Simulation summary

[TASK] W3MoO12 (tungsten molybdenum oxide) [I4mm], uniaxially strained by -2.4% along [100]: calculated minimum direct band gap = 1.047 eV
[PET-OMAD-S+D3(BJ) (machine-learned potential)] SnGe3O8 [C2/m], uniaxial [100] strain of +2%, laterally clamped: strain-induced change in total energy = 3.235 meV atom⁻¹, tension-positive uniaxial stress = 5.114 GPa
[MACE-MPA-0+D3(BJ) (machine-learned potential)] KLiMg3O4 (potassium lithium magnesium oxide) [Cm]: volume per atom = 12.2 Å3/atom
[SevenNet-0 (machine-learned potential)] Pt5SnSb [P4/mmm]: volume per atom = 18.0 Å3/atom
[r2SCAN] vanadium digermanide (VGe2) [I4/mmm]: polycrystalline longitudinal sound velocity = 6.311 km/s, transverse elastic wave velocity in the polycrystal = 3.915 km/s, Debye characteristic temperature from elastic data = 527.3 K
[PBEsol] RuNi5Si6 (ruthenium nickel silicide) [Pmm2]: Debye characteristic temperature from elastic data = 546.4 K
[HISS] Ni7Ge [P-6m2], +3.6% biaxial strain in the (0001) plane: magnetization M = 0.69 μB/atom
[GLLB-SC] CuNCO [P21/m], under biaxial strain of -0.75% in the (001) plane: calculated minimum direct band gap = 5.402 eV
[OFR2] intermetallic Zr6AgSn [Pm-3]: volume per atom = 21.3 Å3/atom
[GW (G0W0 from r2SCAN)] calcium orthovanadate (Ca3V2O8) [C2/m]: calculated minimum direct band gap = 5.999 eV; vs observed: Ca3V2O8 (R3c): optical gap = 3.55 eV (powder, UV-vis diffuse reflectance onset)
[LDA] Hg3Zn2S5 (mercury zinc sulfide) [R3m], under biaxial strain of -1% in the (11-20) plane: calculated band gap = 0.00 eV
[PET-MAD-S 1.6 (machine-learned potential)] CdK2SiTe4 [I-42m], 100% unlike-species pairs, I-42m ordering: volume per atom = 33.3 Å3/atom
[r2SCAN] MoFeIrGe (molybdenum iron iridium germanide) [R3m]: near-Fermi-level density of states (DOS, window half-width ≈ 0.4 eV) = 0.554 states/eV per atom, largest local spin magnetic moment μ_spin = 2.924 Bohr magnetons
[PBEsol] intermetallic FeCo4Pt6Cu [Pmm2]: volume per atom = 13.1 Å3/atom
[rVV10] C23H11F5Se2S2 [P-1]: density = 2.003 g/cm^3, average nearest-neighbor distance = 1.291 Å, unit cell dimension b = 10.31 Å, mean distance between the selenium site and the 2 closest atoms = 2.008 Å
[MACE-MPA-0 (machine-learned potential)] LuNiSi (lutetium nickel silicide) [I41md], fixed CeNiSi cell: Hill-averaged shear modulus G_H = 29.51 GPa, VRH Young's modulus = 77.68 GPa, stiffness matrix element C11 = 97.63 GPa, stiffness matrix element C12 = 41.02 GPa, stiffness matrix element C13 = 62.49 GPa, stiffness matrix element C33 = 122.3 GPa
[PET-OMat-S (machine-learned potential)] TaSn2S6 (tantalum tin sulfide) [R-3] (remark: doubtful: it includes the strain energy of another functional's geometry): formation energy per atom = -0.56 eV/atom
[BEEF-vdW] Y8C2BiPb3 [Amm2]: near-Fermi-level density of states (DOS, window half-width ≈ 0.4 eV) = 0.483 states/eV per atom
[MACE-MPA-0 (machine-learned potential)] Sr2Ag2CuO2Se2 [I4/mmm] (remark: without LO-TO splitting): highest phonon wavenumber at q = 0 (without LO–TO splitting) = 412 1/cm
[r2SCAN] In2GaAl5N8 (indium gallium aluminum nitride) [Cm]: formation energy per atom = -1.06 eV/atom
[PET-OMat-S (machine-learned potential)] Hf3B2 [P4/mbm]: volume per atom = 14.6 Å3/atom
[PBEsol] Ga3AlN4 [P3m1], -1.6% uniaxial strain along [0001]: effective mass of electrons = 0.21 m0
[HSE06] Mg4Ba4AsP3O2 [Amm2], under biaxial strain of -4.5% in the (010) plane: calculated minimum direct band gap = 0.625 eV, mean in-plane stress (negative in compression) = -7.411 GPa
[HSE06] intermetallic Mg7Zn [P-6m2], uniaxially strained by -0.5% along [1-100] (remark: doubtful): near-Fermi-level density of states (DOS, window half-width ≈ 0.2 eV) = 0.319 states/eV per atom
[HSE06] WTe3 [Cmcm], +5.4% shear strain between [001] and [100]: near-Fermi-level density of states (DOS, window half-width ≈ 0.2 eV) = 0.251 states/eV per atom
[PET-OMat-S (machine-learned potential)] intermetallic Ti2Co4CuRh [P4/mmm]: volume per atom = 12.1 Å3/atom
[HSE06] CoCs2SeSF [Cm]: shortest Co nearest-neighbour distance = 2.408 Å, maximum distance from Co to its first-shell neighbors = 2.458 Å
[HSE06] Hf3ZrPd4Ge4 (hafnium zirconium palladium germanide) [Cm], uniaxially strained by +1% along [100]: calculated band gap = 0.00 eV
[PBE0] In4AlP3As2 [Imm2]: calculated band gap = 1.75 eV
[PBEsol+DMFT] MoKRbCl4Br2 [C2], uniaxially strained by -2.4% along [001]: largest screened d-shell local moment in the paramagnetic phase = 1.868 Bohr magnetons, largest unscreened (instantaneous) d-shell local moment = 2.284 Bohr magnetons
[PBEsol] Pb2SnSTe2 [P-3m1]: formation energy per atom = -0.39 eV/atom
[PBEsol] double perovskite NiMoBa2O6 (remark: not the ground state): magnetization M = 0.20 μB/atom